Calculated properties

vdW-DF2 predicts that B1 rubidium chloride has an elastic stiffness constant C33 of 42.8 GPa, an elastic stiffness constant C44 of 4.7 GPa and an elastic stiffness constant C66 of 4.7 GPa. In experiments on it, the C44 is 4.7 GPa (single crystal, 300 K).

r2SCAN+D3 gives SmScO₃ (samarium scandate) (space group No. 62) a high-frequency dielectric constant ε_∞ of 4.47.

PBE predicts that orthorhombic iodine (remark: it relaxed far from the starting structure) has an average volume per atom of 51.5 Å³ per atom. Experiment gives I (Cmce) a volume of 42.63 Å³/atom (diffraction).

vdW-DF3-opt2 gives Fe2As (space group P4/nmm) a Fe spin moment of 2.11 μ_B. In experiments on Fe2As (P4/nmm), the ordered moment is 1.28 μB (Cu2Sb type, for Fe, M(I) site).

r2SCANh predicts that columbite-type nickel niobate (on the r2SCAN+U structure) has a calculated band gap E_g of 3.76 eV. In the lab, it shows a band gap of 2.2 eV (columbite-type orthorhombic).

PBE0 predicts that Ti₅Ge₃ (space group No. 193) has a net magnetization of 0.00 μB/atom.

SCAN gives hcp ruthenium (space group No. 194) a lattice parameter along the a axis of 2.696 Å and a length of lattice vector c of 4.243 Å. As measured, it has a = 2.7, c = 4.27 Å (hcp, 293 K).

PBE gives Pd2Al (space group Pnma) an average volume per atom of 14.7 Å³ per atom.

B3LYP predicts that rutile ruthenium dioxide has a calculated minimum vertical gap between the valence and conduction bands of 0.85 eV.

vdW-DF3-opt2 gives skutterudite cobalt triarsenide an average volume per atom of 17.4 Å³ per atom. Measurements on it find a volume of 17.20 Å³/atom (diffraction).

OFR2 predicts that Rh2VSn (space group I4/mmm) has a lattice parameter along the a axis of 4.044 Å and a length of lattice vector c of 7.289 Å. Experimentally, it has a = 4.062, c = 7.291 Å (tetragonally distorted Heusler).

BEEF-vdW gives cubic zinc selenide an elastic stiffness constant C33 of 74.7 GPa, an elastic stiffness constant C44 of 35.8 GPa and an elastic stiffness constant C66 of 35.8 GPa. Experimentally, ZnSe (F-43m) has a C44 of 40.7 GPa (cubic, single crystal, 298 K).

r²SCAN predicts that In₅RhCe (space group No. 123) has a lattice parameter along the a axis of 4.683 Å and a length of lattice vector c of 7.552 Å. When it is measured, a = 4.653, c = 7.538 Å (tetragonal HoCoGa5 type, single crystal, powder x-ray diffraction).

r²SCAN predicts that Nb₂Rb₃AsSe₁₁ (space group No. 9) has a lattice parameter along the a axis of 15.273 Å, a lattice parameter b of 13.556 Å, a length of lattice vector c of 10.165 Å and an angle β between lattice vectors a and c of 99.38 °.

PBE predicts that rhombohedral CsGeBr3 (space group R3m) has a lattice parameter along the a axis of 8.029 Å and a length of lattice vector c of 10.273 Å. In experiments on it, a = 7.905, c = 9.976 Å (powder X-ray diffraction).

PBE gives B1 lithium hydride a sound velocity, longitudinal of 10.7 km/s, a transverse sound velocity of 7.21 km/s and a Debye temp. of 1165 K. When it is measured, the longitudinal speed of sound is 10.15 km/s (polycrystal, 298 K, 7Li isotope, Voigt average of single-crystal constants, ultrasound), the transverse speed of sound is 7.18 km/s (polycrystal, 298 K, 6Li isotope, ultrasound) and the Debye temperature is 1083 K (300 K, from elastic constants, from ultrasonic elastic constants).